formula  space group  lab value  theory  result
TaWN2  P-6m2  -  DFT (PBEsol)  phonon-limited electrical resistivity at 300 K in the lowest-resistivity direction 23.31 micro-ohm cm; resistivity anisotropy ρ_max/ρ_min 1.24; electron-phonon resistivity at 77 K in the Ziman approximation 3.52 micro-ohm cm; temperature coefficient of resistivity (TCR) due to electron-phonon scattering at 300 K 0.41 % per K; Drude relaxation time at 300 K 5.1 fs; ħω_p (PBEsol) 5.99 eV
SbF3  Pmmn  SbF3 (Ama2): volume = 16.76 Å³/atom (diffraction)  HSE06+D3  mean atomic volume 17.0 Å³/atom